Computed values

Calculations on CuAu-ordered GaSb₀.₅As₀.₅ (+1.6% biaxial strain parallel to (100)) with AM05 (remark: without LO-TO splitting) yield a top zone-centre optical mode of 231 cm⁻¹. Calculations on Se₂Si (I4̄2d, No. 122) with DFT (PBE) (remark: without LO-TO splitting) yield a top zone-centre optical mode of 430 cm⁻¹. In experiments on Se2Si (bulk chain structure of edge-sharing tetrahedra, Ibam), the highest zone-centre phonon is 515 cm⁻¹ (Raman). With GFN1-xTB (tight binding), we obtain for Si₅Sn (P3m1, No. 156) (-1% biaxial strain parallel to (0001)) (remark: without LO-TO splitting) a top zone-centre optical mode of 470 cm⁻¹. With PET-OMat-S (machine-learned potential), we obtain for NiZnSn2 (P-3m1) (at 2.5 GPa) (remark: without LO-TO splitting) a top zone-centre optical mode of 239 cm⁻¹. With DFT (r2SCAN), we obtain for tausonite (O₃SrTi) (+2% uniaxial deformation along [001]) (remark: without LO-TO splitting) a top zone-centre optical mode of 543 cm⁻¹. As measured, unstrained O3SrTi (cubic perovskite, Pm-3m) has a highest zone-centre phonon of 546 cm⁻¹ (earlier experimental reports). Calculations on scheelite-type NaO₄Re (+2.4% biaxial strain parallel to (001)) with DFT (PBEsol) (remark: without LO-TO splitting) yield a top zone-centre optical mode of 961 cm⁻¹. Calculations on BN (Fmm2) (-1.2% biaxial strain in the (010) plane) with rev-vdW-DF2 (remark: without LO-TO splitting) yield a top zone-centre optical mode of 1409 cm⁻¹. In experiments on unstrained BN (hexagonal, AA' stacking, P63/mmc), the highest zone-centre phonon is 1367 cm⁻¹ (infrared spectroscopy). With CHGNet 0.3.0 (machine-learned potential), we obtain for KLaSn2O6 (P4/mmm) (remark: without LO-TO splitting) a top zone-centre optical mode of 654 cm⁻¹. With r2SCAN+rVV10, we obtain for Se (P3₁21, No. 152) (+1.5% biaxial strain parallel to (0001)) (remark: without LO-TO splitting) a top zone-centre optical mode of 235 cm⁻¹. In the lab, unstrained Se (trigonal, P3121) shows a highest zone-centre phonon of 237 cm⁻¹ (A1 mode, Raman scattering). With SevenNet-l3i5 (machine-learned potential), we obtain for ordered Ge₀.₅Sn₀.₅O₂ (Cmmm, No. 65) (+1.5% uniaxial deformation along [010]) (remark: without LO-TO splitting) a top zone-centre optical mode of 734 cm⁻¹. With GFN1-xTB (tight binding), we obtain for S₈SnTi₂W (C2/m, No. 12) (remark: without LO-TO splitting) a top zone-centre optical mode of 369 cm⁻¹. Calculations on Hg₂Sn (Fm3̄m, No. 225) with PET-OMat-S (machine-learned potential) (remark: without LO-TO splitting) yield a top zone-centre optical mode of 72 cm⁻¹. With PET-OMAD-S (machine-learned potential), we obtain for an atomically thin sheet of GeSb₂SeTe₃ (remark: without LO-TO splitting) a top zone-centre optical mode of 185 cm⁻¹. Calculations on As₂CaMg₂ (P3̄m1, No. 164) (+0.8% biaxial strain parallel to (0001)) with PBE+D4 (remark: doubtful; without LO-TO splitting) yield a top zone-centre optical mode of 259 cm⁻¹. Calculations on ordered Zr₀.₅Ti₀.₅N (P4/mmm, No. 123) (+1% [001] uniaxial strain, lateral dimensions fixed) with DFT (PBE) (remark: without LO-TO splitting) yield a top zone-centre optical mode of 547 cm⁻¹. Calculations on zinc blende Si₀.₅Ge₀.₅ (F4̄3m, No. 216) with GFN1-xTB (tight binding) (remark: without LO-TO splitting) yield a top zone-centre optical mode of 332 cm⁻¹. In experiments on Si0.5Ge0.5 (diamond-type random alloy, Fd-3m), the highest zone-centre phonon is 490 cm⁻¹ (film, 300 K, Raman scattering). Calculations on LiO₆Te₂ (Fd3̄m, No. 227) with SevenNet-0 (machine-learned potential) (remark: without LO-TO splitting) yield a top zone-centre optical mode of 558 cm⁻¹. Calculations on HgSSeZn (R3m, No. 160) (pressure: 1 GPa) with optB88-vdW (remark: without LO-TO splitting) yield a top zone-centre optical mode of 290 cm⁻¹. With DFT (PBE), we obtain for BaBe₃O₄ (P6̄2c, No. 190) (keeping the SrBe₃O₄ lattice) (remark: without LO-TO splitting) a top zone-centre optical mode of 976 cm⁻¹. With MACE-MPA-0 (machine-learned potential), we obtain for PbRuO2S (P4/mmm) (remark: without LO-TO splitting) a top zone-centre optical mode of 446 cm⁻¹. With SevenNet-l3i5 (machine-learned potential), we obtain for TiAg (P4/nmm) (on the lattice of TiCu) (remark: without LO-TO splitting) a top zone-centre optical mode of 300 cm⁻¹. Calculations on NbMoSe2S2 (P3m1) with GFN1-xTB (tight binding) (remark: without LO-TO splitting) yield a top zone-centre optical mode of 355 cm⁻¹. With DFT (PBE), we obtain for wurtzite GaSb (remark: without LO-TO splitting) a top zone-centre optical mode of 213 cm⁻¹. Experimentally, GaSb (F-43m) has a highest zone-centre phonon of 226 cm⁻¹ (by Raman scattering, on a bulk sample). Calculations on Ru2CoNi (P-6m2) with SevenNet-0 (machine-learned potential) (remark: without LO-TO splitting) yield a top zone-centre optical mode of 298 cm⁻¹. Calculations on AgAlSeS (I212121) with DFT (PBEsol) (remark: without LO-TO splitting) yield a top zone-centre optical mode of 420 cm⁻¹. With SevenNet-0 (machine-learned potential), we obtain for Cd₄SSeTe₂ (C2/m, No. 12) (remark: without LO-TO splitting) a top zone-centre optical mode of 178 cm⁻¹. Calculations on AlInO3 (P63/mmc) with DFT-LDA (remark: without LO-TO splitting) yield a top zone-centre optical mode of 780 cm⁻¹. With PET-OMat-S (machine-learned potential), we obtain for CoFe₃Ni₅Pt₃ (Pmmm, No. 47) (remark: without LO-TO splitting) a top zone-centre optical mode of 272 cm⁻¹. Calculations on BiCrO3 (R32) (-3% uniaxial strain along [0001], other dimensions held) with PET-OMat-S (machine-learned potential) (remark: without LO-TO splitting) yield a top zone-centre optical mode of 608 cm⁻¹. Calculations on WC-type MoN ((101̄0) biaxial strain, ε∥ = -3%, ε⊥ = 0) with DFT (PBEsol) (remark: without LO-TO splitting) yield a top zone-centre optical mode of 593 cm⁻¹. Calculations on C₃PbSi₂ (P3m1, No. 156) (pressure: 3 GPa) with PET-OMat-S (machine-learned potential) (remark: without LO-TO splitting) yield a top zone-centre optical mode of 869 cm⁻¹. With PET-OMat-S (machine-learned potential), we obtain for BFePd (Ima2, No. 46) (remark: without LO-TO splitting) a top zone-centre optical mode of 406 cm⁻¹.